gamma-Ag2WO4 (Fd-3m): theory against experiment

Band gap
- calculated, GLLB-SC, on the r²SCAN structure: 3.63 eV
- calculated, r²SCAN+U: 2.08 eV
- calculated, DFT-LDA: 1.43 eV
- calculated, an optimally tuned hybrid with spin-orbit coupling, on the r²SCAN structure: 4.70 eV
- calculated, PBEsol with ACBN0's U's, on the r²SCAN structure: 3.02 eV
- calculated, HLE17, on the r²SCAN structure: 3.23 eV
- calculated, r²SCAN0: 4.43 eV
- calculated, PBEsol with its own U and V, on the r²SCAN structure: 1.48 eV
- calculated, DD-RSH-CAM: 4.58 eV
- calculated, GGA-PBE: 1.64 eV
- calculated, HSE: 3.34 eV
- calculated, r²SCAN: 2.11 eV
- calculated, mBJ, on the r²SCAN structure: 3.53 eV
- calculated, optB88-vdW: 1.63 eV
- expt.: 3.21 eV (powder, diffuse reflectance)

Lattice constant a
- calculated, GGA-PBEsol: 9.269 Å
- calculated, HSE: 9.437 Å
- calculated, rVV10: 9.441 Å
- calculated, DFT-LDA: 9.119 Å
- calculated, MS2: 9.335 Å
- calculated, GGA-PBE: 9.483 Å
- calculated, HSEsol: 9.279 Å
- calculated, revTPSS: 9.336 Å
- calculated, vdW-DF3-opt2: 9.347 Å
- calculated, optB88-vdW: 9.404 Å
- calculated, B3LYP: 9.552 Å
- calculated, r²SCAN: 9.347 Å
- calculated, revPBE: 9.631 Å
- calculated, PBE0: 9.428 Å
- expt.: 9.35 Å (powder)